We ran DFT-r2SCAN on CaPtCu4 (P-6m2) and found that its atomic volume is 15.4 Å³/atom.
We ran DFT-HSE06 on ZnCrP2O7 (P-1) and found that its atomic volume is 11.2 Å³/atom.
When orthorhombic In2SeS (Pmn21, No. 31) is calculated with r2SCAN+rVV10, the atomic volume is 25.1 Å³/atom.
We ran r2SCAN+rVV10 on cubic Pd32C (Pm-3m, No. 221) (spin-unpolarized) and found that its atomic volume is 14.5 Å³/atom.
When orthorhombic GeF2 (P212121, No. 19) is calculated with r2SCAN+rVV10, the atomic volume is 15.2 Å³/atom. When it is measured, the volume is 16.73 Å³/atom (diffraction).
When tetragonal Ga3Cu12Mn (P4/mmm, No. 123) is calculated with DFT-r2SCAN, the atomic volume is 12.2 Å³/atom.
When hexagonal AuCN (P6mm, No. 183) is calculated with r2SCAN+rVV10, the atomic volume is 16.2 Å³/atom.
We ran r2SCANh on rhombohedral Ga15InZn8O32 (R-3m, No. 166) and found that its atomic volume is 10.4 Å³/atom.
When tetragonal NpLiSb2 (P4/nmm, No. 129) is calculated with r2SCAN+rVV10, the atomic volume is 24.9 Å³/atom.
We ran DFT-HSE06 on hexagonal Ga4GeC4 (P63mc, No. 186) and found that its atomic volume is 12.2 Å³/atom.
We ran r2SCAN+rVV10 on Sr5Ta4O15 (P-3m1) and found that its atomic volume is 13.2 Å³/atom.
When orthorhombic Ca2TlCl5 (Cmcm, No. 63) is calculated with r2SCAN+rVV10, the atomic volume is 28.5 Å³/atom.
When cubic Pd6Ca5Ge6 (Im-3m, No. 229) is calculated with DFT-r2SCAN, the atomic volume is 19.9 Å³/atom. Experiment gives Pd6Ca5Ge6 (Im-3m) a volume of 19.88 Å³/atom (293 K, diffraction).
We ran DFT-r2SCAN on orthorhombic Ag3PSe4 (Pmn21, No. 31) and found that its atomic volume is 24.4 Å³/atom.
We ran r2SCAN+rVV10 on monoclinic SnHgAg2TeSe3 (Cm, No. 8) and found that its atomic volume is 28.9 Å³/atom.
We ran DFT-r2SCAN on orthorhombic BeZnO2 (Pna21, No. 33) and found that its atomic volume is 9.0 Å³/atom.
When orthorhombic Zr5Ce3O16 (C222, No. 21) is calculated with r2SCANh, the atomic volume is 12.1 Å³/atom.
We ran DFT-HSE06 on orthorhombic WZn3N4 (Pmm2, No. 25) and found that its atomic volume is 12.7 Å³/atom.
When cubic Sb12SiO20 (I23, No. 197) is calculated with DFT-r2SCAN, the atomic volume is 14.8 Å³/atom.
We ran r2SCAN+U on rhombohedral Mn2La3Sb3O14 (R-3m, No. 166) and found that its atomic volume is 13.4 Å³/atom.
We ran r2SCAN+rVV10 on In2GeSe2 (P-3m1) and found that its atomic volume is 28.2 Å³/atom.
We ran DFT-PBEsol on tetragonal Nb7Ti (I4/mmm, No. 139) and found that its atomic volume is 17.4 Å³/atom.
When monoclinic HgSr2Se3 (Cc, No. 9) is calculated with r2SCAN+rVV10, the atomic volume is 28.8 Å³/atom.
When Cu8Ga7AlO16 (C2/m) is calculated with r2SCANh, the atomic volume is 10.7 Å³/atom.
When In7AlP8 (F-43m) is calculated with DFT-HSE06, the atomic volume is 25.0 Å³/atom.
We ran DFT-HSE06 on cubic TiSiO4 (F-43m, No. 216) and found that its atomic volume is 20.3 Å³/atom.
When orthorhombic V2NbC (Cmcm, No. 63) is calculated with DFT-r2SCAN, the atomic volume is 11.8 Å³/atom.
When YPdSi (Pmmn) is calculated with DFT-r2SCAN, the atomic volume is 18.7 Å³/atom.
We ran r2SCAN+rVV10 on La4Ru (I41/amd) and found that its atomic volume is 33.7 Å³/atom.
When hexagonal Ru5Ni (P-62m, No. 189) is calculated with DFT-r2SCAN, the atomic volume is 13.0 Å³/atom.
We ran DFT-r2SCAN on MgCd2Te3 (Cc) and found that its atomic volume is 34.7 Å³/atom.
We ran r2SCAN+rVV10 on double perovskite Ba2NaIO6 and found that its atomic volume is 14.3 Å³/atom.